DFT results

Mg₄CdZnO₆ (C2/m, #12) by r2SCAN+D3(BJ)-ATM -> mean electron mass 0.33 electron masses
MgTaNi₂ (P4/mmm, #123) by SevenNet-l3i5 (machine-learned potential) -> energy of formation -0.24 eV per atom
ZnCoP₂O₇ (P1, #1) by DFT-PBEsol -> energy of formation -1.85 eV per atom
Mg₂AlNbO₆ (I4/m, #87) by DFT (r2SCAN) -> volume 10.3 Å³ per atom
Cu₂ZnBr₄ (P-42m, #111) by hybrid DFT (HSE06) -> lattice constant a 5.763 Å, lattice constant c 5.561 Å, density 4.605 g/cm³, mean distance to the nearest neighbour 2.454 Å, shortest distance from Br to its first shell of neighbours 2.441 Å, longest distance from Br to its first shell of neighbours 2.484 Å
Zr2GaC (R3m) by BLYP -> theoretical band gap 0.00 eV
NaRuF6 (P312) by DFT (r2SCAN) -> volume 14.3 Å³ per atom
Lu₂BiPO₆ (R3m, #160) by DFT (r2SCAN) -> mean electron mass 0.93 electron masses
ordered Ti₂Mg₀.₂₅Cd₀.₇₅ (C2/m, #12) by PET-MAD-S 1.6 (machine-learned potential) -> bulk modulus 92 GPa
Sc₃Pd₂Zn₃ (P-62m, #189) by DFT-PBEsol -> theoretical band gap 0.00 eV
La₃RuZn₂ (P4/mmm, #123) by vdW-DF-cx -> density of states within about 0.2 eV of the Fermi level 1.099 states/eV per atom
LiSc₂NbO₆ (R3, #146) by hybrid DFT (HSE06) -> theoretical band gap 5.41 eV
SiO₂ (R32, #155) by hybrid DFT (HSE06) -> theoretical smallest direct gap 7.519 eV [observed: SiO2 (P42/mnm): optical gap = 8.75 eV (single crystal, 290 K, optical absorption threshold)]
Ti₂CuB₂ (P4/mbm, #127) by DFT (r2SCAN) -> volume 10.7 Å³ per atom
InBAl₃N₅ (R3m, #160) by DFT (r2SCAN) -> energy of formation -0.93 eV per atom
ZrPtSn (P-62m) by DFT-PBEsol -> density 11.50 g/cm³, mean distance to the nearest neighbour 2.723 Å, lattice constant a 7.109 Å, lattice constant c 4.010 Å, mean distance from the Sn site to its 4 nearest neighbours 2.699 Å